Calculated properties

As measured, AlN (F-43m) has a smallest direct gap of 5.93 eV (film, spectroscopic ellipsometry). We ran DFT-r2SCAN on AlN [Fm-3m] and found that its computed least direct gap is 6.53 eV.

We ran DFT-HSE06 on Ta$_{4}$Sn$_{3}$O$_{16}$ [I$\bar{4}$3m] and found that its computed least direct gap is 5.01 eV, its density is 6.87 g/cm³ and its energy above competing phases is 156 meV/atom.

As measured, CdAg2SiS4 (Pmn21) has a band gap of 2.56 eV (powder, diffuse reflectance). When CdAg$_{2}$SiS$_{4}$ [P2$_{1}$/c] is calculated with DFT-HSE06, the computed least direct gap is 2.35 eV and the computed band gap with spin-orbit coupling is 2.34 eV.

We ran DFT-HSE06 on Si4O8Se [P1] and found that its computed least direct gap is 2.86 eV and its computed band gap with spin-orbit coupling is 2.64 eV.

We ran DFT-HSE06 on AgLaTe$_{2}$ [R$\bar{3}$m] and found that its computed least direct gap is 2.69 eV and its computed band gap with spin-orbit coupling is 1.92 eV.

When Ga2TiO5 [Pnma] is calculated with DFT-r2SCAN, the computed least direct gap is 3.66 eV and the computed band gap with spin-orbit coupling is 3.47 eV.

We ran r²SCAN+rVV10 on TaCuCs$_{2}$Se$_{4}$ [P1] and found that its computed least direct gap is 2.18 eV.

We ran DFT-HSE06 on Ac2SnO [P3121] and found that its computed least direct gap is 0.41 eV.

When Tl3AsS3 [R3m] is calculated with DFT-HSE06, the computed least direct gap is 1.50 eV and the computed band gap with spin-orbit coupling is 1.44 eV.

In experiments on In2Ba2O5 (Ima2), the optical gap is 2.94 eV (at an unstated temperature, by diffuse reflectance spectroscopy, on a polycrystal). When brownmillerite In$_{2}$Ba$_{2}$O$_{5}$ is calculated with DFT-HSE06, the computed least direct gap is 2.29 eV, the computed band gap with spin-orbit coupling is 2.29 eV, the density is 6.36 g/cm³ and the energy above competing phases is -6 meV/atom.

In experiments on Cd0.25Zn0.75S (alloy, P63mc), the band gap is 3.2 eV (film, optical absorption). When Zn$_{3}$CdS$_{4}$ [I$\bar{4}$2m] is calculated with DFT-HSE06, the computed least direct gap is 2.95 eV and the computed band gap with spin-orbit coupling is 2.92 eV.

As measured, InSe (P-6m2) has a band gap of 1.31 eV (4 K, near-band-edge photoluminescence peak). When ε-InSe [P$\bar{6}$m2] is calculated with DFT-HSE06, the computed least direct gap is 1.15 eV.

When SnCuKTe$_{2}$ [Pnma] is calculated with DFT-r2SCAN, the computed least direct gap is 0.69 eV.

We ran DFT-HSE06 on InBa$_{2}$O$_{3}$Cl [P4/nmm] and found that its computed least direct gap is 4.19 eV and its computed band gap with spin-orbit coupling is 3.48 eV.

When MnF2 (rutile, P42/mnm) is measured, the band gap is 9.0 eV. When fluorite-type MnF$_{2}$ is calculated with DFT-HSE06, the computed least direct gap is 5.31 eV.

We ran DFT-r2SCAN on TiCsON [Pbca] and found that its computed least direct gap is 2.30 eV.

When Ir$_{8}$In$_{7}$Rb$_{15}$O$_{30}$ [C2/m] is calculated with DFT-HSE06, the computed least direct gap is 2.79 eV and the computed band gap with spin-orbit coupling is 2.56 eV.

We ran DFT-HSE06 on CsH$_{3}$SSe [P2$_{1}$/m] and found that its computed least direct gap is 3.93 eV, its computed band gap with spin-orbit coupling is 3.83 eV, its density is 2.62 g/cm³ and its energy above competing phases is 9 meV/atom.

We ran DFT-HSE06 on AgGaSi3H2Cl3 [P-1] and found that its computed least direct gap is 3.05 eV.

When NaBTeO$_{5}$ [Pna2$_{1}$] is calculated with DFT-HSE06, the computed least direct gap is 4.42 eV.

When Cd$_{3}$HgTeS$_{3}$ [Cm] is calculated with DFT-HSE06, the computed least direct gap is 1.39 eV.

We ran DFT-HSE06 on Ga2SiO5 [Pnnm] and found that its computed least direct gap is 5.16 eV.

When Al$_{2}$GeO$_{5}$ [P$\bar{1}$] is calculated with DFT-HSE06, the computed least direct gap is 6.03 eV and the computed band gap with spin-orbit coupling is 6.03 eV.

When Hf$_{2}$Al$_{2}$CsF$_{15}$ [C2] is calculated with DFT-HSE06, the computed least direct gap is 9.50 eV.